According to r2SCAN+rVV10, monoclinic InRbTe3 in P2_1/c, monoclinic has a volume of 40.5 Å^3/atom.
According to r2SCAN+rVV10, cubic BiRb3Se3 in P2_13, cubic has a volume of 36.6 Å^3/atom.
According to r2SCAN+rVV10, IrTe2Cl in P21/m has a volume of 26.5 Å^3/atom.
At the PBE level, monoclinic ClEu2HO2 in C2/m, monoclinic shows a volume of 18.2 Å^3/atom.
According to r2SCAN+U, monoclinic B2MnO4 in C2, monoclinic has a volume of 10.1 Å^3/atom.
At the r2SCAN level, cubic BaLa2O4 in Fd-3m, cubic shows a volume of 20.6 Å^3/atom.
At the r2SCAN level, monoclinic IK4LiO6 in C2/m, monoclinic shows a volume of 15.6 Å^3/atom. When IK4LiO6 (Pbca) is measured, the volume is 15.27 Å³/atom (diffraction).
According to r2SCAN+rVV10, trigonal cesium hexabromoplatinate in P-3m1, trigonal has a volume of 33.1 Å^3/atom.